Simulation summary

r2SCAN gives ordered Tl2Sb0.5P0.5Bi (I-4, no. 82) a volume of 36.5 Å³ per atom.
LDA gives MgCd2ZnS2O2 (Pm) a hole mass (harmonic mean over directions) of 0.431 m_e and an energy of mixing from MgCd2ZnO4 and MgCd2ZnS4 in the Pm structure of 2.877 meV/atom.
PET-OMAD-S (machine-learned potential) predicts that AuBaO2 (C2/m, no. 12) has a lowest optical phonon at the zone centre (negative if imaginary) of 35.45 cm⁻¹, a mean lattice thermal conductivity at 300 K of 1.732 W/(m K) and a mean lattice thermal conductivity at 300 K with a single isotope of each element of 1.737 W/(m K).
In experiments on NiWO4 (P2/c), the optical gap is 3.0 eV (from a Tauc plot that assumes an indirect gap, at room temperature, by optical absorption, on a platelet of compacted powder). PBEsol0 gives NiWO4 (P2/c) (+2% biaxial strain in the (001) plane, other dimensions held) (remark: not the ground state) a calculated band gap of 4.35 eV.
MACE-MPA-0 (machine-learned potential) predicts that GeLa2Rh3 (R-3m, no. 166) has a volume of 19.4 Å³ per atom.
r2SCAN predicts that AsBrCl2Zn3 (Pm, no. 6) has a hole mass (harmonic mean over directions) of 0.338 m_e, a highest zone-centre vibration of the computed cell of 302.4 cm⁻¹ and an energy of mixing from Zn3AsCl3 and Zn3AsBr3 in the Pm structure of 3.953 meV/atom.
N12 gives NaCaIrH6 (F-43m) a lowest optical phonon at the zone centre (negative if imaginary) of 162.9 cm⁻¹, a mean electronic relative permittivity of 3.920, a long-wavelength refractive index (mean over directions) of 1.980 and a birefringence (extraordinary less ordinary index) of 0.000.
r2SCAN+rVV10 gives F2O2Pt (P-1, no. 2) a hole mass (harmonic mean over directions) of 3.187 m_e.
r2SCAN predicts that ordered CuIn0.5Ga0.5O2 (Pnnm, no. 58) (remark: doubtful) has a hole mass (harmonic mean over directions) of 3.066 m_e.
TM predicts that Zr3AgZn2 (P4/mmm) (remark: doubtful: it includes the strain energy of another functional's geometry) has a formation energy of -0.19 eV per atom.
PET-OMat-S (machine-learned potential) gives YBaCuFeO5 (P4mm) (+2% uniaxial strain along [001]) (remark: not the ground state) a lowest optical phonon at the zone centre (negative if imaginary) of 82.08 cm⁻¹.
PET-OMAD-S (machine-learned potential) gives CdHgMgS3 (Cm, no. 8) a shear modulus (Hill average) of 16.36 GPa, a Young's modulus (Hill average) of 44.87 GPa, a Poisson's ratio (Hill average) of 0.371, a longitudinal speed of sound in a polycrystal of 4.005 km/s, a transverse speed of sound in a polycrystal of 1.813 km/s and an elastic Debye temperature of 210.7 K.
r2SCAN gives ordered Ta0.25Nb0.75B (Cm, no. 8) a lowest optical phonon at the zone centre (negative if imaginary) of 188.1 cm⁻¹.
When CaTe (Fm-3m) is measured, the volume is 31.93 Å³/atom (diffraction). LDA predicts that rock-salt CaTe (Fm-3m) has a volume of 30.2 Å³ per atom.
PBEsol gives ordered Cd0.5Mg0.5S0.25Te0.75 (Amm2, no. 38) a transverse speed of sound in a polycrystal of 1.713 km/s and an elastic Debye temperature of 182.7 K.
PBEsol gives Hf2O5Sc2Se2 (I4/mmm, no. 139) a lowest optical phonon at the zone centre (negative if imaginary) of 50.14 cm⁻¹.